DFT results

r²SCAN predicts that strontium gallium sulfide (SrGa2S4) (Cccm, No. 66) has a κL along a at 300 K (BTE, r2SCAN) of 6.51 W/m-K, a phonon thermal conductivity along b at 300 K from r²SCAN Boltzmann transport calculations of 2.46 W/m-K, a lattice thermal conductivity along the c axis at 300 K (BTE, r2SCAN) of 2.44 W/m-K, a MFP below which phonons contribute 50% of κ_lat at 300 K (r²SCAN, BTE) of 26.1 nm, an average lattice thermal conductivity κL at 300 K without isotope scattering (Boltzmann transport equation, r2SCAN) of 3.83 W/m-K and a four-phonon contribution to the total scattering rate of heat-carrying phonons at 300 K (BTE, r2SCAN) of 7.0 %.
r²SCAN predicts that CuAlSeS (I212121, No. 24) has a κL along a at 300 K (BTE, r2SCAN) of 5.26 W/m-K, a phonon thermal conductivity along b at 300 K from r²SCAN Boltzmann transport calculations of 5.03 W/m-K, a lattice thermal conductivity along the c axis at 300 K (BTE, r2SCAN) of 5.18 W/m-K, a MFP below which phonons contribute 50% of κ_lat at 300 K (r²SCAN, BTE) of 145.2 nm, an average lattice thermal conductivity κL at 300 K without isotope scattering (Boltzmann transport equation, r2SCAN) of 5.19 W/m-K and a four-phonon contribution to the total scattering rate of heat-carrying phonons at 300 K (BTE, r2SCAN) of 12.9 %.
r²SCAN predicts that Zr3GeO8 (I-42m, No. 121) has a κL along a at 300 K (BTE, r2SCAN) of 4.91 W/m-K, a phonon thermal conductivity along b at 300 K from r²SCAN Boltzmann transport calculations of 4.91 W/m-K, a lattice thermal conductivity along the c axis at 300 K (BTE, r2SCAN) of 3.91 W/m-K, a MFP below which phonons contribute 50% of κ_lat at 300 K (r²SCAN, BTE) of 10.1 nm, an average lattice thermal conductivity κL at 300 K without isotope scattering (Boltzmann transport equation, r2SCAN) of 4.61 W/m-K and a four-phonon contribution to the total scattering rate of heat-carrying phonons at 300 K (BTE, r2SCAN) of 7.7 %.
r²SCAN gives Ca2Ge3O8 (C2/m, No. 12) a κL along a at 300 K (BTE, r2SCAN) of 7.42 W/m-K, a phonon thermal conductivity along b at 300 K from r²SCAN Boltzmann transport calculations of 6.07 W/m-K, a lattice thermal conductivity along the c axis at 300 K (BTE, r2SCAN) of 10.07 W/m-K, a MFP below which phonons contribute 50% of κ_lat at 300 K (r²SCAN, BTE) of 43.2 nm, an average lattice thermal conductivity κL at 300 K without isotope scattering (Boltzmann transport equation, r2SCAN) of 7.70 W/m-K and a four-phonon contribution to the total scattering rate of heat-carrying phonons at 300 K (BTE, r2SCAN) of 5.7 %.
r²SCAN predicts that Al2SiSe (I-42d, No. 122) has a κL along a at 300 K (BTE, r2SCAN) of 18.44 W/m-K, a phonon thermal conductivity along b at 300 K from r²SCAN Boltzmann transport calculations of 18.44 W/m-K, a lattice thermal conductivity along the c axis at 300 K (BTE, r2SCAN) of 17.42 W/m-K, a MFP below which phonons contribute 50% of κ_lat at 300 K (r²SCAN, BTE) of 118.7 nm, an average lattice thermal conductivity κL at 300 K without isotope scattering (Boltzmann transport equation, r2SCAN) of 18.95 W/m-K and a four-phonon contribution to the total scattering rate of heat-carrying phonons at 300 K (BTE, r2SCAN) of 7.6 %.
r²SCAN gives lutetium titanium tantalum oxide (LuTiTaO6) (P21/c, No. 14) a κL along a at 300 K (BTE, r2SCAN) of 4.31 W/m-K, a phonon thermal conductivity along b at 300 K from r²SCAN Boltzmann transport calculations of 2.94 W/m-K, a lattice thermal conductivity along the c axis at 300 K (BTE, r2SCAN) of 2.58 W/m-K, a MFP below which phonons contribute 50% of κ_lat at 300 K (r²SCAN, BTE) of 26.1 nm, an average lattice thermal conductivity κL at 300 K without isotope scattering (Boltzmann transport equation, r2SCAN) of 3.28 W/m-K and a four-phonon contribution to the total scattering rate of heat-carrying phonons at 300 K (BTE, r2SCAN) of 7.3 %.
r2SCAN+rVV10 predicts that lithium cadmium indium telluride (LiCd2InTe4) (I-42m, No. 121) has a κL along a at 300 K (BTE, r2SCAN) of 3.48 W/m-K, a phonon thermal conductivity along b at 300 K from r²SCAN Boltzmann transport calculations of 3.48 W/m-K, a lattice thermal conductivity along the c axis at 300 K (BTE, r2SCAN) of 3.65 W/m-K, a MFP below which phonons contribute 50% of κ_lat at 300 K (r²SCAN, BTE) of 126.8 nm, an average lattice thermal conductivity κL at 300 K without isotope scattering (Boltzmann transport equation, r2SCAN) of 3.58 W/m-K and a four-phonon contribution to the total scattering rate of heat-carrying phonons at 300 K (BTE, r2SCAN) of 26.8 %.
r²SCAN predicts that Na3CuO2 (P42/mnm) has a κL along a at 300 K (BTE, r2SCAN) of 2.51 W/m-K, a phonon thermal conductivity along b at 300 K from r²SCAN Boltzmann transport calculations of 2.51 W/m-K, a lattice thermal conductivity along the c axis at 300 K (BTE, r2SCAN) of 3.20 W/m-K, a MFP below which phonons contribute 50% of κ_lat at 300 K (r²SCAN, BTE) of 20.9 nm, an average lattice thermal conductivity κL at 300 K without isotope scattering (Boltzmann transport equation, r2SCAN) of 2.75 W/m-K and a four-phonon contribution to the total scattering rate of heat-carrying phonons at 300 K (BTE, r2SCAN) of 12.0 %.
In experiments on BiVO4 (C2/c), the thermal conductivity is 1.74 W/(m K) (polycrystal, 96% dense, 295 K, laser flash diffusivity with DSC heat capacity). r²SCAN gives tetragonal zircon BiVO4 (I41/amd, No. 141) a κL along a at 300 K (BTE, r2SCAN) of 1.59 W/m-K, a phonon thermal conductivity along b at 300 K from r²SCAN Boltzmann transport calculations of 1.59 W/m-K, a lattice thermal conductivity along the c axis at 300 K (BTE, r2SCAN) of 2.51 W/m-K, a MFP below which phonons contribute 50% of κ_lat at 300 K (r²SCAN, BTE) of 4.1 nm, an average lattice thermal conductivity κL at 300 K without isotope scattering (Boltzmann transport equation, r2SCAN) of 1.89 W/m-K and a four-phonon contribution to the total scattering rate of heat-carrying phonons at 300 K (BTE, r2SCAN) of 17.5 %.
r2SCAN+rVV10 predicts that RaSrMgP2 (Cmc21) has a κL along a at 300 K (BTE, r2SCAN) of 3.15 W/m-K, a phonon thermal conductivity along b at 300 K from r²SCAN Boltzmann transport calculations of 1.16 W/m-K, a lattice thermal conductivity along the c axis at 300 K (BTE, r2SCAN) of 2.14 W/m-K, a MFP below which phonons contribute 50% of κ_lat at 300 K (r²SCAN, BTE) of 33.9 nm, an average lattice thermal conductivity κL at 300 K without isotope scattering (Boltzmann transport equation, r2SCAN) of 2.16 W/m-K and a four-phonon contribution to the total scattering rate of heat-carrying phonons at 300 K (BTE, r2SCAN) of 4.8 %.
Experimentally, MgAl2O4 (Fd-3m) has a thermal conductivity of 14.6 W/(m K) (spinel, 298 K) and a thermal conductivity of 15 W/(m K) (ceramic). r2SCAN+rVV10 predicts that MgAl2O4 spinel (Fd-3m) has a κL along a at 300 K (BTE, r2SCAN) of 37.03 W/m-K, a phonon thermal conductivity along b at 300 K from r²SCAN Boltzmann transport calculations of 37.03 W/m-K, a lattice thermal conductivity along the c axis at 300 K (BTE, r2SCAN) of 37.03 W/m-K, a MFP below which phonons contribute 50% of κ_lat at 300 K (r²SCAN, BTE) of 91.5 nm, an average lattice thermal conductivity κL at 300 K without isotope scattering (Boltzmann transport equation, r2SCAN) of 37.61 W/m-K and a four-phonon contribution to the total scattering rate of heat-carrying phonons at 300 K (BTE, r2SCAN) of 2.6 %.
r²SCAN predicts that SrB2O4 (Pbcn, No. 60) has a κL along a at 300 K (BTE, r2SCAN) of 2.23 W/m-K, a phonon thermal conductivity along b at 300 K from r²SCAN Boltzmann transport calculations of 9.22 W/m-K, a lattice thermal conductivity along the c axis at 300 K (BTE, r2SCAN) of 2.19 W/m-K, a MFP below which phonons contribute 50% of κ_lat at 300 K (r²SCAN, BTE) of 6.6 nm, an average lattice thermal conductivity κL at 300 K without isotope scattering (Boltzmann transport equation, r2SCAN) of 4.82 W/m-K and a four-phonon contribution to the total scattering rate of heat-carrying phonons at 300 K (BTE, r2SCAN) of 23.5 %.